DFT results

HfCoNiSi2 (Cccm, No. 66) was studied in DFT (r2SCAN), where its lattice constant a equals 5.209 Å, its lattice constant b equals 9.646 Å, its lattice constant c equals 5.236 Å, its density equals 8.893 g/cm³ and its mean distance to the nearest neighbour equals 2.351 Å.
Within DFT (r2SCAN), Mg3TiRh4 (P4/mmm) (+3.6% uniaxial strain along [001]) is found to have a lattice constant a of 4.291 Å, a lattice constant c of 6.432 Å, a density of 7.465 g/cm³, a mean distance to the nearest neighbour of 2.664 Å, a shortest distance from Mg to its first shell of neighbours of 2.645 Å and a longest distance from Mg to its first shell of neighbours of 2.718 Å.
Within DFT (PBEsol), Ir3B2 (Imma) is found to have a lattice constant a of 2.818 Å, a lattice constant b of 5.707 Å, a lattice constant c of 14.45 Å, a density of 17.10 g/cm³ and a mean distance to the nearest neighbour of 2.109 Å.
Within DFT (r2SCAN), Pt6Ag2Zn (Fmmm, No. 69) (+3.6% isotropic strain within the (001) plane) is found to have a lattice constant a of 4.047 Å, a lattice constant b of 12.20 Å, a lattice constant c of 11.47 Å, a density of 17.03 g/cm³, a mean distance to the nearest neighbour of 2.754 Å and a shortest distance from Ag to its first shell of neighbours of 2.774 Å.
Within DFT (PBEsol), Fe4CoGa5 (P4/mmm, No. 123) (+1% isotropic strain within the (001) plane) is found to have a lattice constant a of 2.880 Å, a lattice constant c of 14.09 Å, a density of 8.968 g/cm³, a mean distance to the nearest neighbour of 2.474 Å, a shortest distance from Co to its first shell of neighbours of 2.477 Å and a longest distance from Co to its first shell of neighbours of 2.477 Å.
Nb2Re2S7Te (Pm, No. 6) was studied in r2SCAN+D3(BJ), where its lattice constant a equals 5.587 Å, its lattice constant b equals 3.236 Å, its lattice constant c equals 12.77 Å, its density equals 6.547 g/cm³, its mean distance to the nearest neighbour equals 2.425 Å and its β of the conventional cell equals 90.16 °.
Ge6SnSi3C6 (Pm, No. 6) (+2% isotropic strain within the (001) plane) was studied in hybrid DFT (HSE06), where its lattice constant a equals 5.960 Å, its lattice constant b equals 6.966 Å, its lattice constant c equals 5.901 Å, its density equals 5.100 g/cm³, its mean distance to the nearest neighbour equals 2.026 Å and its shortest distance from Si to its first shell of neighbours equals 1.930 Å.
Within DFT (PBEsol), TiCo4Ge3 (I4/mmm, No. 139) (-1.2% isotropic strain within the (001) plane) is found to have a lattice constant a of 4.030 Å, a lattice constant c of 11.71 Å, a density of 8.754 g/cm³, a mean distance to the nearest neighbour of 2.458 Å, a shortest distance from Ti to its first shell of neighbours of 2.507 Å and a longest distance from Ti to its first shell of neighbours of 2.871 Å.
In experiments on SnS2 (P-3m1) at ambient pressure, the density is 4.5 g/cm³ (288 to 298 K). In experiments on SnS2 (rhombohedral R-3m) at ambient pressure, a = 3.64, c = 53 Å. SnS2 (stannic sulfide) (R-3m, No. 166) (2 GPa) was studied in r2SCAN+D3(BJ), where its lattice constant a equals 3.633 Å, its lattice constant c equals 51.25 Å, its density equals 4.665 g/cm³, its mean distance to the nearest neighbour equals 2.556 Å, its shortest distance from S to its first shell of neighbours equals 2.556 Å and its longest distance from S to its first shell of neighbours equals 2.557 Å.
Within HSE06+D3, N (elemental nitrogen) (C2/m, No. 12) (remark: doubtful: two programs disagree under rev-vdW-DF2) is found to have a lattice constant a of 5.911 Å.
Within DFT (r2SCAN), TiTa2Mo (Immm, No. 71) is found to have a lattice constant a of 3.250 Å, a lattice constant b of 4.626 Å, a lattice constant c of 9.134 Å, a density of 12.23 g/cm³, a mean distance to the nearest neighbour of 2.730 Å and a shortest distance from Mo to another atom of 2.698 Å.
Within hybrid DFT (HSE06), Na3Mn2BiO6 (C2/m, No. 12) is found to have a lattice constant a of 5.816 Å, a lattice constant b of 9.303 Å, a lattice constant c of 5.880 Å, a density of 5.433 g/cm³, a mean distance to the nearest neighbour of 2.067 Å and a β of the conventional cell of 111.6 °.
Within DFT (r2SCAN), ordered Si0.25Ge0.75 (P3m1, No. 156) (-1.5% isotropic strain within the (0001) plane) is found to have a lattice constant a of 3.898 Å, a lattice constant c of 13.06 Å, a density of 4.754 g/cm³, a mean distance to the nearest neighbour of 2.400 Å, a shortest distance from Si to its first shell of neighbours of 2.374 Å and a longest distance from Si to its first shell of neighbours of 2.418 Å.
Cd3Zn4SSe6 (Cm, No. 8) was studied in DFT (r2SCAN), where its lattice constant a equals 13.69 Å, its lattice constant b equals 4.092 Å, its lattice constant c equals 12.40 Å, its density equals 5.306 g/cm³, its mean distance to the nearest neighbour equals 2.473 Å and its β of the conventional cell equals 95.76 °.
When C3H6N6O5 (P21/c) is measured, a = 10.165, b = 7.812, c = 9.959 Å (173 K, X-ray diffraction, on the paper's own axes). Within r2SCAN+D3(BJ), C3H6N6O5 (P21/c, No. 14) is found to have a lattice constant a of 10.03 Å, a lattice constant c of 9.977 Å, a density of 1.812 g/cm³, a mean distance to the nearest neighbour of 1.179 Å, a β of the conventional cell of 103.4 ° and a shortest distance from N to its first shell of neighbours of 1.009 Å.
Ga5NPAs3 (Cm) (at 8 GPa) was studied in hybrid DFT (HSE06), where its lattice constant a equals 12.35 Å, its lattice constant b equals 3.729 Å, its lattice constant c equals 9.122 Å, its density equals 5.663 g/cm³, its mean distance to the nearest neighbour equals 2.184 Å and its shortest distance from N to its first shell of neighbours equals 1.935 Å.